ZnHg2PbS4 (I-42m) (in the CdHg2ZnS4 lattice) was studied in hybrid DFT (HSE06), where its computed min. direct gap equals 2.439 eV.
NaSr2LaS4 (P2/m) was studied in AM05, where its computed min. direct gap equals 1.761 eV.
Experiment gives ZnTe (F-43m) a band gap of 2.2 eV (approximate). Within AK13, zinc telluride (P3m1) is found to have a computed min. direct gap of 2.275 eV.
As measured, Al3GaN4 (alloy, P63mc) has a band gap of 5.2 eV (film, doped, 295 K, photoluminescence). Within evGW0@PBEsol, Al3GaN4 (P-43m) is found to have a computed min. direct gap of 4.979 eV.
TaZnLaCaO6 (Cm) was studied in hybrid DFT (HSE06), where its computed min. direct gap equals 5.672 eV.
Within evGW@r2SCAN, GaInPSb (Pmm2) is found to have a computed min. direct gap of 0.660 eV.
Within sX-LDA, tetragonal strontium molybdate(VI) (ε_biax = +1.5% in the (001) plane, all other strains zero) is found to have a computed min. direct gap of 5.042 eV.
Au3PSSe3 (Cm) was studied in DFT (r2SCAN) (remark: doubtful: the gap is so narrow that the bands may be crossed or inverted), where its computed min. direct gap equals 0.435 eV.
Within B1WC, GeSi9 (I-4) is found to have a computed min. direct gap of 1.956 eV.
Within DFT (PBEsol), Al4PAs2Sb (R3m) is found to have a computed min. direct gap of 0.606 eV.
Zn4SeS2Te (Cm) (ε_[100] = +1.2%, uniaxial) was studied in hybrid DFT (HSE06), where its computed min. direct gap equals 1.640 eV, its energy difference ΔE with respect to the unstrained lattice equals 0.799 meV per atom and its uniaxial tensile stress (negative in compression) equals 0.940 GPa.
Cs2NaInH6 (Fm-3m) (at 4.5 GPa) was studied in DFT-LDA, where its computed min. direct gap equals 1.390 eV.
Experimentally, Ga2O3 (C2/m) has a smallest direct gap of 4.9 eV (β, ARPES). Within r2SCAN+D3(BJ)-ATM, monoclinic gallium sesquioxide is found to have a computed min. direct gap of 3.101 eV.
B7P2As3Sb2 (R3m) ((11-20) in-plane biaxial strain of +2.4%) was studied in CAM-B3LYP, where its computed min. direct gap equals 4.641 eV, its energy difference ΔE with respect to the unstrained lattice equals 17.92 meV per atom and its average in-plane normal stress (+ tensile, − compressive) equals 8.034 GPa.
In the lab, Ga2ZnGeN4 (alloy, P63mc) shows a band gap of 3.02 eV. Ga2ZnGeN4 (Pmm2) was studied in hybrid DFT (HSE06), where its computed min. direct gap equals 1.830 eV.
Within HSE03, Bi2K5Cs (P3m1) is found to have a computed min. direct gap of 0.369 eV.
As measured, unstrained KTaO3 (Pm-3m) has a smallest direct gap of 4.35 eV (single crystal, spectroscopic ellipsometry). cubic potassium metatantalate ([001] axis strained by +2.4%, remaining dimensions unchanged) was studied in hybrid DFT (HSE06), where its computed min. direct gap equals 4.131 eV.
Within HSE12, Ca2AsPS6 (R3) ((0001) in-plane biaxial strain of -0.5%) is found to have a computed min. direct gap of 3.876 eV.
In the lab, SrCl2 (Fm-3m) shows a band gap of 7.5 eV (Cl K and L2). Within evGW0@r2SCAN, fluorite-type SrCl2 (Fm-3m) is found to have a computed min. direct gap of 8.407 eV.
Within vdW-DF2, Ga4NP2As (Pmm2) (in the Al4NP2As lattice) (remark: doubtful: the gap is so narrow that the bands may be crossed or inverted) is found to have a computed min. direct gap of 0.041 eV.
AlBP2 (P3m1) was studied in PBE0-1/3, where its computed min. direct gap equals 3.327 eV.
Within BLYP, orthorhombic perovskite yttrium orthoscandate is found to have a computed min. direct gap of 4.407 eV.
Within mBJ, Mg4SeTe3 (R3m) is found to have a computed min. direct gap of 3.051 eV.
TlAgSSe (I212121) was studied in HISS+SOC, where its computed min. direct gap equals 0.520 eV.